DFT results

When PdCo2Pt3Ni2 (space group P4mm) is calculated with EAM (force field), the bulk modulus is 209 GPa.

We ran PET-MAD-S 1.6 (machine-learned potential) on Y4PS3 (space group Pm-3m) and found that its bulk modulus is 91 GPa.

We ran PET-OMat-S (machine-learned potential) on Ge3Sn3N8 (space group P-6) and found that its bulk modulus is 93 GPa.

We ran GGA-PBE on AuBe (space group Pm-3m) (remark: doubtful) and found that its bulk modulus is 329 GPa.

When fcc titanium is calculated with CHGNet 0.3.0 (machine-learned potential), the bulk modulus is 84 GPa. As measured, Ti (P63/mmc) has a bulk modulus of 108 GPa (polycrystal, 293 K).

We ran PET-OMAD-S (machine-learned potential) on Ti4C3N (space group Pm-3m) and found that its bulk modulus is 262 GPa.

When hcp Ir (space group P63/mmc) is calculated with r²SCAN, the bulk modulus is 377 GPa. Measurements on Ir (Fm-3m) find a bulk modulus of 355 GPa.

When zinc-blende gallium phosphide is calculated with AM05, the bulk modulus is 82 GPa. Measurements on GaP (F-43m) find a bulk modulus of 88.7 GPa.

When ZnPbS2 (space group R-3m) is calculated with PET-OMat-S (machine-learned potential), the bulk modulus is 63 GPa.

When Ru5Ir3Ag2 (space group Cmmm) is calculated with PET-OMat-S (machine-learned potential), the bulk modulus is 234 GPa.

We ran GGA-PBE on LiFeF4 (space group Cmmm) (remark: not the ground state) and found that its bulk modulus is 53 GPa.

When InAl6Sb5As2 (space group Imm2) is calculated with PET-MAD-S 1.6 (machine-learned potential), the bulk modulus is 54 GPa.

We ran PET-MAD-S 1.6 (machine-learned potential) on Pb3Sn2S2Se3 (space group R-3m) and found that its bulk modulus is 51 GPa.

When K4HF3 (space group P4/mmm) is calculated with GGA-PBEsol, the bulk modulus is 28 GPa.

We ran r2SCAN+rVV10 on Pd (space group Fm-3m) and found that its bulk modulus is 196 GPa. As measured, it has a bulk modulus of 189 GPa (fcc).

We ran PET-OMat-S (machine-learned potential) on ScAlAs2 (space group P4/mmm) and found that its bulk modulus is 80 GPa.

We ran MACE-MPA-0 (machine-learned potential) on Y2Tl5In (space group I4/mmm) and found that its bulk modulus is 50 GPa.

When beta-tin nitride is calculated with GGA-PBEsol, the bulk modulus is 115 GPa. In the lab, Sn3N4 (Fd-3m) shows a bulk modulus of 158 GPa (powder, high-pressure X-ray diffraction in argon).

When NaMnAs (space group P4/nmm) is calculated with PET-OMat-S (machine-learned potential), the bulk modulus is 40 GPa.

We ran r²SCAN on niobium diarsenide (space group I4/mmm) and found that its bulk modulus is 145 GPa.

We ran PET-OMat-S (machine-learned potential) on CdCoSeTe (space group Cm) and found that its bulk modulus is 37 GPa.

We ran MACE-MPA-0 (machine-learned potential) on Ta3Fe3S8 (space group R-3m) and found that its bulk modulus is 69 GPa.

We ran GGA-PBE on rock-salt HfN (space group Fm-3m) and found that its bulk modulus is 270 GPa. As measured, it has a bulk modulus of 260 GPa.

When zinc metastannate (space group R-3) (lattice fixed to that of ZnGeO3) is calculated with GGA-PBEsol, the bulk modulus is 311 GPa.

When InGa2AsSb2 (space group I-4m2) (lattice fixed to that of InGa2PSb2) is calculated with GGA-PBEsol, the bulk modulus is 62 GPa.

We ran MACE-MPA-0+D3(BJ) (machine-learned potential) on LuGa2AlO6 (space group Cm) and found that its bulk modulus is 147 GPa.

We ran PET-MAD-S 1.6 (machine-learned potential) on Ge5SnN8 (space group Pm) and found that its bulk modulus is 158 GPa.

When PbZrO2Se (space group P4/mmm) (lattice fixed to that of BaZrO2Se) is calculated with GGA-PBE, the bulk modulus is 85 GPa.

We ran GFN1-xTB (tight binding) on SnW2MoS8 (space group P3m1) (remark: doubtful: it relaxed to a cell whose proportions differ from the given one's by over 8%) and found that its bulk modulus is 69 GPa.

When W2GeSiO8 (space group C2/m) is calculated with SevenNet-0 (machine-learned potential), the bulk modulus is 221 GPa.

When zinc-blende aluminum antimonide is calculated with DFT-LDA, the bulk modulus is 56 GPa. Experiment gives it a bulk modulus of 57.3 GPa (4-coordinated).

When Fe3MnPtNi (space group P3m1) is calculated with MACE-MPA-0 (machine-learned potential), the bulk modulus is 162 GPa.